Computed values

Compound & Symmetry & Case & Functional & Remark & Result & measured \\
\hline
Co$_{3}$Ti$_{3}$GeSi$_{2}$ & P-62m, no. 189 & - & DFT (PBE) & - & unit cell dimension a 6.046 Å; c lattice constant 3.773 Å; density ρ 6.245 g/cm^3; mean nearest-neighbor separation 2.418 Å & - \\
SnTiPb$_{2}$O$_{6}$ & P4/mmm, no. 123 & - & PBEsol+U & - & theoretical E$_{g}$ (direct) 2.111 eV & - \\
Al$_{8}$Se$_{5}$S$_{3}$ & P3m1, no. 156 & - & r²SCAN+D3(BJ) & - & reciprocal of the direction-averaged inverse hole effective mass 0.578 mₑ & - \\
TiSi & Cmmm, no. 65 & - & MACE-MPA-0 (machine-learned potential) & - & formation energy per atom -0.5 eV atom⁻¹ & TiSi (Pnma): formation enthalpy = -164.6 kJ/mol, or -0.853 eV/atom (298 K) \\
W2Se3Te & Pmm2 & - & PET-OMat-S+D3(BJ) (machine-learned potential) & - & compression modulus 53 GPa & - \\
SnSSe & C2/m, no. 12 & ε = -2.25% along [010], all other strain components zero & HSE06@PBE & - & theoretical E$_{g}$ (direct) 1.691 eV & - \\
Nb$_{2}$Mo$_{2}$CN$_{3}$ & I4/mmm, no. 139 & at 10 GPa & revTPSS & - & theoretical E$_{gap}$ 0.0 eV & - \\
Ge2SnTiO6 & P4/mmm & - & DFT (PBE) & - & reciprocal of the direction-averaged inverse hole effective mass 1.377 mₑ & - \\
SnO$_{2}$ & P3$_{2}$21, no. 154 & fixed TiO$_{2}$ cell & rigid-ion Morse (force field) & - & single-crystal elastic constant C11 6.67 GPa; single-crystal elastic constant C12 3.04 GPa; single-crystal elastic constant C13 -1.40 GPa; single-crystal elastic constant C33 29.64 GPa; single-crystal elastic constant C44 0.77 GPa & - \\
Al$_{2}$GaP$_{3}$ & Cc, no. 9 & (010)-plane biaxial strain: +3.6% & DFT (PBE) & - & distance from Ga to its farthest first-shell neighbor 2.459 Å; ε$_{zz}$ (z normal to the (010) plane) -1.739 % & - \\
MoWSe$_{4}$ & P-3m1, no. 164 & (0001)-plane biaxial strain: +1.5% & PBE+D3(BJ) & - & E(ε) − E(0) 5.771 meV atom⁻¹; mean in-plane normal stress in the tension-positive convention 3.234 GPa & - \\
MgHgPtGd & F-43m, no. 216 & at 4.5 GPa & PBEsol+U & - & net spin moment 1.8 μB per atom & - \\
NbZrSrBaO$_{6}$ & P4mm, no. 99 & - & SevenNet-0 (machine-learned potential) & - & G$_{H}$ 71.34 GPa; Young's modulus (Voigt–Reuss–Hill average) 184.7 GPa; single-crystal elastic constant C11 283.2 GPa; single-crystal elastic constant C12 83.35 GPa; single-crystal elastic constant C13 84.08 GPa; single-crystal elastic constant C33 280.1 GPa & - \\
CuCoRu$_{2}$ & Pmm2, no. 25 & - & DFT (r2SCAN) & doubtful: it includes the strain energy of another functional's geometry & formation energy per atom 0.2 eV atom⁻¹ & - \\
HgCdSe$_{2}$ & P3m1, no. 156 & [1-100] axis strained uniaxially by +0.75% & DFT (PBE) & - & E(ε) − E(0) 0.155 meV atom⁻¹; uniaxial stress (tension positive) 0.281 GPa & - \\
Ge$_{5}$STe$_{4}$ & Cm, no. 8 & - & DFT (PBE) & - & reciprocal of the direction-averaged inverse hole effective mass 0.259 mₑ & - \\
Ag$_{3}$NaI$_{4}$ & P-43m, no. 215 & - & DFT (PBE) & - & unit cell dimension a 6.748 Å; density ρ 4.617 g/cm^3; mean nearest-neighbor separation 2.901 Å & - \\
InScO$_{3}$ & Pm-3m, no. 221 & - & DFT (PBEsol) & - & Poisson's ratio (Hill) 0.367; aggregate compressional wave velocity V$_{P}$ 6.005 km/s; polycrystalline shear wave velocity 2.750 km/s; Debye temperature from elastic wave velocities 393.3 K & - \\
PVO$_{4}$ & Cmmm, no. 65 & - & HSE03 & - & largest local spin magnetic moment μ$_{spin}$ 1.390 μB & PVO4 (Cmcm): ordered moment = 0.8 μB (for V, 2 K, neutron powder diffraction) \\
CuAu-ordered Ga2PAs & P-4m2 & - & DFT (PBE) & - & lowest optical-branch frequency at the BZ center (negative for an imaginary mode) 88.86 cm^-1 & - \\
ordered InSe₀.₁₂₅S₀.₁₂₅Te₀.₇₅ & #35 & +3% [001] uniaxial strain, lateral dimensions fixed & DFT (PBE) & - & E(ε) − E(0) 2.659 meV atom⁻¹; uniaxial stress (tension positive) 0.852 GPa & - \\
Hf$_{2}$Pb$_{3}$S$_{7}$ & I4/mmm, no. 139 & - & DFT-LDA & - & reciprocal of the direction-averaged inverse hole effective mass 0.863 mₑ & - \\
W$_{2}$SeTe$_{3}$ & - & isolated sheet, strained -0.75% along both in-plane axes & PET-OMAD-S (machine-learned potential) & - & E(ε) − E(0) 1.563 meV atom⁻¹; mean in-plane 2D stress (positive = tensile) -0.986 N/m & - \\
AuCoAs$_{2}$S$_{2}$ & P2$_{1}$, no. 4 & (010)-plane biaxial strain: -1.5% & DFT (PBE) & - & cell volume per atom 17 Å³/atom & - \\